Compound & Symmetry & System & Method & Computed smallest valence-to-conduction band gap at the same k-point [eV] & experiment \\
\hline
Ca1 Mg2 P2 & P-3m1 & - & DD-PBE0 & 3.123 & - \\
CdZrN2 & R-3m & - & r2SCAN & 2.651 & - \\
S6 Sn1 Ti2 & C2/m & - & rVV10 & 0.617 & - \\
zinc blende GaSb & - & +2.4% shear strain between [001] and [110] & HISS & 1.039 & unstrained GaSb (zincblende, F-43m): band gap 0.73 eV (300 K) \\
bixbyite Ga2O3 & - & - & HSE06 & 4.451 & Ga2O3 (β, C2/m): smallest direct gap 4.9 eV (ARPES) \\
W4S7Se & Cm & - & HISS & 2.083 & - \\
Cu1 Rb1 Te1 & P63/mmc & - & HSE06 & 1.527 & - \\
Ag1 K1 O2 & C2/c & +1% biaxial strain in the (001) plane & HSE06 & 3.208 & - \\
Be1 Cd1 Se2 & Cm & at 1 GPa & evGW@r2SCAN & 3.028 & - \\
Cu1 Ga2 Li1 S2 Se2 & C2 & +2.4% biaxial strain in the (010) plane, other dimensions held & PBEsol & 1.058 & - \\
O2 Si1 & P1 & - & HSE06 & 7.570 & O2 Si1 (P42/mnm): optical gap 8.75 eV (single crystal, 290 K, optical absorption threshold) \\
chalcopyrite AgAlS2 & - & - & PBEsol & 1.817 & band gap 3.13 eV (single crystal, room-temperature gap) \\